First-principles data

Q: What does DFT (PBEsol) give for a neutral vacant indium site (VIn) (site 1 of 2) in In₃Sr₉O₂ (P3̄m1) (28-atom cell)?
A: The N(E) within ~0.4 eV of E_F is 0.728 states/eV per atom.

Task: estimate the r2SCAN+SOC result for the (11-20) surface of Ta4CN3 (P-6m2) (7.4 Å film).
Answer: vacuum work function 4.56 eV

Task: estimate the BEEF-vdW result for ReZrS₄ (C2/m) (remark: doubtful: it includes the strain energy of another functional's geometry).
Answer: heat of formation -0.92 eV atom⁻¹

Q: What does HSE06 hybrid DFT give for the (10-10) surface of CuAuO2 (P63/mmc) (10.3 Å film)?
A: The theoretical electronic band gap is 0.00 eV.

Task: estimate the HSE06 hybrid DFT result for a (100)-oriented surface of ZrLaSi (P4/nmm) (8.5 Å film).
Answer: vacuum work function 2.93 eV

Q: What does r2SCAN+SOC give for a mercury dopant on an indium site (HgIn) (10-fold site) in In₉Rh₂Ba (P6/mmm) (1 in 18)?
A: The N(E) within ~0.4 eV of E_F is 0.243 states/eV per atom.

Q: What does r2SCAN meta-GGA give for Cu4Zn2Sn2Se3STe4 (Cm)?
A: The V/N is 25.4 Å^3/atom.

Q: What does HSE06 hybrid DFT give for a neutral vacant nitrogen site (VN) (site 1 of 4) in InSc₂N₃ (Pmmm) (24-atom cell, from the pure elements) (remark: doubtful: it includes the strain energy of another functional's geometry)?
A: The ΔE_f is 3.11 eV.

Q: What does DFT (PBEsol) give for ZnZr₂Y (P4mm)?
A: The N(E) within ~0.2 eV of E_F is 1.062 states/eV per atom, the mean Fermi speed is 2.369 10⁵ m/s, the arithmetic mean of the Voigt and Reuss shear moduli is 34.31 GPa, the Young's modulus (Voigt–Reuss–Hill average) is 89.81 GPa, the elastic constant C11 is 115.6 GPa and the elastic constant C12 is 51.42 GPa.

Q: What does r2SCAN meta-GGA give for a neutral Ga-on-La antisite in La2Ni4InGa3 (P-4m2) (30-atom cell)?
A: The average outward breathing displacement of the defect's nearest neighbours is -0.032 Å and the maximum host-atom displacement is 0.194 Å.

Task: estimate the r2SCAN meta-GGA result for a (112̄0)-oriented surface of Zr₃O (P6₃22) (14.0 Å film).
Answer: vacuum work function 3.32 eV

Task: estimate the PET-OMat-S (machine-learned potential) result for Se substituting for Sb (next to 1 Al and 3 In) in InAlAsSb (Pm) (1 in 6).
Answer: energy of substitution -0.87 eV

Q: What does DFT (PBEsol) give for a neutral interstitial nitrogen atom (Nᵢ) in ordered PdIn₀.₇₅Al₀.₂₅ (R3) (32-atom cell, from the pure elements) (remark: doubtful)?
A: The ΔE_f is 2.23 eV.

Q: What does DFT (PBEsol) give for a (010)-oriented surface of Mn₂TaB₄ (Immm) (7.8 Å film)?
A: The vacuum work function is 5.01 eV.

Task: estimate the r2SCAN meta-GGA result for Ag₄NaCl₅ (I4/mmm).
Answer: reciprocal of the direction-averaged inverse hole effective mass 0.815 mₑ

Q: What does DFT (PBEsol) give for Cu substituting for Ge in Sc2CoAl4Ge2 (I4/mmm) (1 in 8)?
A: The N(E) within ~0.4 eV of E_F is 0.374 states/eV per atom.

Q: What does HSE06 hybrid DFT give for Cu substituting for Zn (site 3 of 5) in Be5Zn5S8Te2 (Cm) (1 in 10) (remark: doubtful)?
A: The net magnetic moment of the simulation cell (spin only) is 0.000 Bohr magnetons and the maximum spin magnetic moment on a single atom is 0.197 Bohr magnetons.

Task: estimate the r2SCAN meta-GGA result for a neutral vacant zinc site (VZn) (6-fold site) in TiZn₂O₄ (Imma) (28-atom cell, from the pure elements).
Answer: ΔE_f 5.32 eV

Task: estimate the SG4 result for ordered Rb₂Te₀.₅S₀.₅Se₂ (Cm).
Answer: incompressibility 14 GPa

Task: estimate the HSE06 hybrid DFT result for a (0001)-oriented surface of AlPdMg₂ (P6₃/mmc) (17.2 Å film).
Answer: theoretical electronic band gap 0.00 eV

Task: estimate the vdW-DF2 result for a (100)-oriented surface of In₂GeTe₆ (C2/c) (12.4 Å film) (remark: doubtful: it includes the strain energy of another functional's geometry).
Answer: surface energy γ 0.14 J/m2

Task: estimate the DFT (PBEsol) result for a (010)-oriented surface of Zn₂Ba₃P₄ (C2/m) (4.3 Å film).
Answer: theoretical electronic band gap 0.48 eV

Q: What does PET-OMat-S (machine-learned potential) give for NiPtAg₃Fe₅ (Pmm2)?
A: The incompressibility is 117 GPa.

Q: What does r2SCAN+rVV10+SOC give for a (101)-oriented surface of Cu₆Sr₂As₅ (I4/mmm) (8.2 Å film) (remark: doubtful: the cells may differ in a second way, such as a distortion that only some of them made, so their differences needn't come from the stated change)?
A: The vacuum work function is 4.52 eV.

Q: What does DFT (PBEsol) give for TiHf₆N₇ (R3̄m)?
A: The heat of formation is -1.87 eV atom⁻¹.

Task: estimate the PET-OMat-S (machine-learned potential) result for a neutral vacant copper site (VCu) (site 2 of 4) in Cu₄Pt₅ (P1) (36-atom cell, Pt-rich).
Answer: ΔE_f 1.00 eV

In the lab, Pb2CsCl5 (I4/mcm) shows a volume of 30.19 Å³/atom (223 K, diffraction).
Q: What does r2SCAN+rVV10 give for Pb₂CsCl₅ (Immm)?
A: The V/N is 30.4 Å^3/atom.

Q: What does MACE-MPA-0 (machine-learned potential) give for CuRh₄ (I4/m)?
A: The V/N is 13.7 Å^3/atom.

Task: estimate the r2SCAN meta-GGA result for a sodium dopant on a barium site (NaBa) in SrBa₂TeO₆ (R3̄) (1 in 8).
Answer: energy of substitution 5.25 eV

Q: What does vdW-DF3-opt1 give for a neutral vacant nickel site (VNi) (next to 5 Al, 3 Hf and 6 Ni) in Al₃Ni₄Hf (R3̄m) (32-atom cell)?
A: The N(E) within ~0.4 eV of E_F is 0.514 states/eV per atom.

Task: estimate the r2SCAN meta-GGA result for a (101)-oriented surface of CoFe₂B₂ (P4/mbm) (7.6 Å film).
Answer: net magnetization 1.28 μ_B/atom

Q: What does DFT (PBEsol) give for a (101)-oriented surface of MnHf₅Sb₂ (I4/mcm) (9.8 Å film)?
A: The average nearest-neighbour interatomic distance is 2.677 Å, the z_max − z_min of the slab's atomic positions is 8.555 Å and the smallest interatomic separation is 2.455 Å.